compound; space group; system; functional; remark; result; lab value
FeSi-type RhSn; -; (001) facet, 7.6 Å slab; PW91; -; WF 4.54 eV; -
rhombohedral Bi2FeAlO6; R3, no. 146; neutral F interstitial defect (F_i), 30-site supercell; PBE; -; "calculated width of the largest electronic gap close to EF 0.507 eV; calculated occupied-unoccupied gap 0.507 eV"; -
hexagonal WS2 (tungsten(IV) sulfide); P63/mmc, no. 194; atomically thin sheet, 4-layer; PBE0@PBE; -; IP 5.65 eV; WS2 (R3m): ionisation energy 5.74 eV (film, 1 layer)
orthorhombic InAlPAs; Pmm2, no. 25; substitutional Hg impurity at the Al site (Hg_Al), 1 of 8 replaced; LDA; doubtful: it includes the strain energy of another functional's geometry; ΔE_sub 1.89 eV; -
KBBF (KBe2BO3F2); R32, no. 155; substitutional Ge impurity at the B site (Ge_B), 1 of 4 replaced; RPBE; doubtful: it includes the strain energy of another functional's geometry; ΔE_sub 4.58 eV; -
NbTiS4; P-6m2; neutral Ti vacancy, 24-atom cell, from the pure elements; PBE+D3(BJ); -; E_form 5.81 eV; -
TiHfCN; P4/mmm; (110) surface, 11.1 Å film; PBE; -; WF 3.07 eV; -
Cd3SeS2; Cmc21; (110) surface, 6.3 Å film; PET-OMat-S (machine-learned potential); -; surface energy 0.30 J m⁻²; -